Simulation summary

According to HSE03, WVS2Te2 in P3m1 has a calculated band gap E_g of 0.00 eV.

According to WC, hafnium titanium oxide (Hf2TiO6) in I4/mmm (at 16 GPa) has a calculated band gap E_g of 1.50 eV.

According to DFT (PBE), ordered W0.75Mo0.25Si2 in P2/m has a calculated band gap E_g of 0.00 eV.

At the hybrid DFT (HSE06) level, the Mo-Sn compound MoSn2 in P6222 (+1.6% isotropic strain within the (0001) plane) (remark: doubtful: the step to a band edge, which was taken from another method's bands, may not hold here) shows a calculated band gap E_g of 0.65 eV.

At the HSEsol level, MnTiO3 in R3c (at 8 GPa) shows a calculated band gap E_g of 2.91 eV.

At the PBE+D3(BJ) level, ordered SnS1.5Se0.5 in P3m1 shows a calculated band gap E_g of 0.61 eV.

According to GW (G0W0@PBE), SrHfO3 (strontium hafnium oxide) in R3m has a calculated band gap E_g of 5.45 eV. Experiment gives SrHfO3 (cubic perovskite, Pm-3m) a band gap of 6.1 eV.

According to HSEsol, Sn2ZrTiO6 in P4/mmm has a calculated band gap E_g of 2.15 eV.

At the DFT (PBE) level, ordered Sr0.5Ca0.5ZrO3 in P4/mmm shows a calculated band gap E_g of 3.33 eV.

According to HSE06@PBE, strontium calcium chloride (Sr2CaCl6) in I4/mmm has a calculated band gap E_g of 5.37 eV.

At the DFT (PBE) level, LaIn3Si2 in P6/mmm shows a calculated band gap E_g of 0.00 eV.

According to HSE06@PBE, HfO2 (hafnium dioxide) in P42/nmc has a calculated band gap E_g of 6.41 eV. When HfO2 (phase not stated) is measured, the band gap is 5.9 eV.

According to RPBE, Ag5PS4Cl2 in Amm2 has a calculated band gap E_g of 1.52 eV. In experiments on it, the optical gap is 2.71 eV (at room temperature, by diffuse reflectance).

According to HSE06+D3(BJ), ordered Sn0.25Ge0.25Si0.5O2 in Pmmm (+1.5% uniaxial strain parallel to [010]) has a calculated band gap E_g of 4.16 eV.

At the DFT (PBEsol) level, Cs4HfGeCl12 in R-3m shows a calculated band gap E_g of 2.56 eV.

According to PBE0, CuPt-ordered In0.5Ga0.5As has a calculated band gap E_g of 1.04 eV. Experiment gives In0.5Ga0.5As (alloy, F-43m) a band gap of 0.81 eV.

At the DFT (PBEsol) level, FeMoPSb in P3m1 (using the FeMoPAs cell parameters) shows a calculated band gap E_g of 0.00 eV.

At the DFT (PBE) level, the In-Sn compound In4Sn in C2/m (+0.75% isotropic strain within the (001) plane) shows a calculated band gap E_g of 0.00 eV.

According to DFT-LDA, ordered Ga0.25In0.75N in P3m1 (using the GaY3N4 cell parameters) has a calculated band gap E_g of 0.00 eV.

According to GW (G0W0@PBE), scandium gallium nitride (Sc2GaN3) in P3m1 (17% unlike-species pairs, P3m1 ordering) has a calculated band gap E_g of 3.24 eV.

According to DFT (PBE), a sheet of Ge2MoCrTe6 (isotropic in-plane strain of +1%) has a calculated band gap E_g of 0.30 eV.

At the DFT (r2SCAN) level, ordered Mg0.25Cd0.25Zn0.5S in P3m1 (-1% isotropic strain within the (0001) plane) shows a calculated band gap E_g of 2.19 eV.

According to DFT-LDA, zinc-blende indium(III) phosphide in F-43m (-1.2% isotropic strain within the (001) plane) has a calculated band gap E_g of 0.43 eV. In the lab, unstrained InP (zinc blende, F-43m) shows a band gap of 1.34 eV (300 K).

According to HSE06@PBE, a sheet of Hf3Se5S (isotropic in-plane strain of +2.4%) has a calculated band gap E_g of 1.87 eV.